formula & space group & functional & remark & result & measured \\
\hline
YTaO4 & C2/m & DFT (r2SCAN) & without LO-TO splitting & top zone-centre optical mode 854 1/cm & YTaO4 (C2/c): highest zone-centre phonon = 825 cm⁻¹ (powder, Raman at room temperature) \\
hexagonal GaMg2 & P-62m & PET-MAD-S 1.6 (machine-learned potential) & - & heat of formation -0.16 eV per atom & GaMg2 (P-62c): formation enthalpy = -27.2 kJ/mol, or -0.0941 eV/atom (derived from measured fusion and liquid mixing enthalpies, fusion and mixing calorimetry) \\
tetragonal TiW3 & P4/nmm & WC & - & DOS within ~0.2 eV of EF 0.972 states/eV per atom & - \\
tetragonal Au2SbSc & I4/mmm & DFT (PBEsol) & - & room-temperature resistivity 21.6 μΩ cm & - \\
tetragonal CGa2LaMo2 & P4/mmm & r2SCAN+SOC & - & average volume per atom 17.3 Å^3/atom & - \\
orthorhombic ordered W0.75Mo1.25Ta & Imm2 & DFT (PBEsol) & - & isotropic aggregate VP 5.266 km s⁻¹; transverse elastic wave velocity in the polycrystal 2.735 km s⁻¹; Debye temperature from elastic constants 361.1 K & - \\
orthorhombic LaN2OTa & Pmc2_1 & DFT (PBEsol) & - & heat of formation -2.08 eV per atom & - \\
tetragonal Al2Pd3RhTa2 & I4mm & PET-OMAD-S (machine-learned potential) & - & average volume per atom 14.7 Å^3/atom & - \\